Computed values

| compound | space group | case | functional | remark | result | experiment |
|---|---|---|---|---|---|---|
| CaMnO<sub>3</sub> | Cmcm | - | r2SCAN | - | cell volume per atom 10 Å³ per atom | - |
| Fe2O3 | R-3 | transition: Curie | HSE06 fit to orders | - | mean-field T<sub>C</sub> from exchange constants fitted to HSE06 energies of magnetic configurations 683 K; Curie-Weiss temperature from HSE06 energy mapping -618 K | Fe2O3 (hematite, R-3c): Curie-Weiss temperature -2940 K |
| Co<sub>2</sub>NiPd | P4/mmm | - | r2SCAN | - | density ρ 9.87 g cm⁻³; E<sub>coh</sub> 4.51 eV atom⁻¹; N(E<sub>F</sub>) 0.691 per eV per atom | - |
| BaCoTe3 | P21/m | - | r2SCAN | - | density ρ 6.09 g cm⁻³; decomposition energy (negative if stable) 58 meV per atom; E<sub>coh</sub> 3.61 eV atom⁻¹; N(E<sub>F</sub>) 0.35 per eV per atom | - |
| SrAg | P6<sub>3</sub>/mmc | - | the learned potential PET-MAD, at its own relaxed structure and not DFT's | - | volume V after geometry optimisation with a machine-learned force field 37.24 Å³ per atom; MLIP formation energy (MLIP-relaxed structures) -0.214 eV atom⁻¹; MLIP energy above competing phases (MLIP-relaxed structures) 81 meV per atom | SrAg (Pnma): volume 31.59 Å³/atom (diffraction) |
| Li<sub>2</sub>CuVO<sub>4</sub> | I-42m | - | r2SCAN+U | - | net magnetic moment μ 0.0 Bohr magnetons per atom | - |
| Fr6Te2S | I4/mmm | - | r2SCAN+rVV10 | - | formation energy per atom -1.1 eV atom⁻¹ | - |
| NiSi<sub>3</sub> | P-3m1 | - | r2SCAN | - | computed band-gap energy 0.0 eV | - |
| NbO<sub>2</sub> | P-4 | - | r2SCANh | - | computed band-gap energy 0.9 eV | NbO2 (I41/a): band gap 0.88 eV |
| TiV<sub>4</sub>W<sub>3</sub> | P-4m2 | - | r2SCAN | - | net magnetic moment μ 0.3 Bohr magnetons per atom | - |
| Sr<sub>2</sub>RuNbO<sub>6</sub> | I4<sub>1</sub>22 | - | r2SCAN | the magnetic order is undecided | energy of the lowest non-ferromagnetic order relative to the ferromagnetic state 2 meV per magnetic atom | - |
| ZrFe4Si2 | Pnnm | (021) surface | r2SCAN | - | E<sub>surf</sub> 2.3 J m⁻² | - |
| Nb<sub>4</sub>V<sub>3</sub>Mn<sub>11</sub> | P-3m1 | - | r2SCAN | - | cell volume per atom 14 Å³ per atom | - |
| Th<sub>4</sub>NiBC<sub>2</sub> | Amm2 | - | r2SCAN | - | cell volume per atom 20 Å³ per atom | - |
| AlOsO<sub>4</sub> | P-42<sub>1</sub>m | - | r2SCAN | not an altermagnet | current spin polarization P (maximized over direction) 0.00 %; maximum altermagnetic splitting ΔE<sub>max</sub> 0.00 eV; mean altermagnetic spin-splitting energy ⟨ΔE⟩ 0.000 eV | - |
| Y<sub>2</sub>CoNi | I4<sub>1</sub>md | transition: Néel | r2SCAN fit to orders, Monte Carlo | - | Néel temperature from energy mapping 377 K | - |
| SrSc<sub>2</sub>O<sub>2</sub> | I4/mmm | - | r2SCAN | - | density ρ 3.42 g cm⁻³; decomposition energy (negative if stable) 114 meV per atom; E<sub>coh</sub> 5.56 eV atom⁻¹; N(E<sub>F</sub>) 0.45 per eV per atom | - |
| Hg<sub>4</sub>SiO<sub>4</sub> | P-42<sub>1</sub>c | - | r2SCAN+rVV10 | - | density ρ 9.04 g cm⁻³; E<sub>coh</sub> 3.30 eV atom⁻¹ | - |
| Ru2CuSn | P3 | - | r2SCAN | - | formation energy per atom 0.0 eV atom⁻¹ | - |
| Li<sub>3</sub>Co<sub>3</sub>Ga<sub>4</sub> | P-3 | - | r2SCAN | - | shear modulus 32 GPa; tensile modulus 77 GPa | - |
| NaCaNdF6 | P3 | (10-10) surface | r2SCAN | may be polar | E<sub>surf</sub> 0.8 J m⁻² | - |
| B<sub>2</sub>O<sub>3</sub> | P3<sub>1</sub>21 | ISPIN = 1 | r2SCAN+rVV10 | - | density ρ 1.72 g cm⁻³; E<sub>coh</sub> 6.73 eV atom⁻¹ | B2O3 (amorphous): density 1.844 g/cm³ (291 to 298 K); B2O3 (phase not stated): cohesive energy 3145.7 kJ/mol (298 K, standard enthalpy of atomisation) |
| Lu4FeSbO10 | P21/c | - | r2SCAN+U | - | formation energy per atom -3.1 eV atom⁻¹ | - |
| Cr6Ru | Cmmm | - | r2SCAN | the magnetic order is undecided | net magnetic moment μ 0.3 Bohr magnetons per atom | - |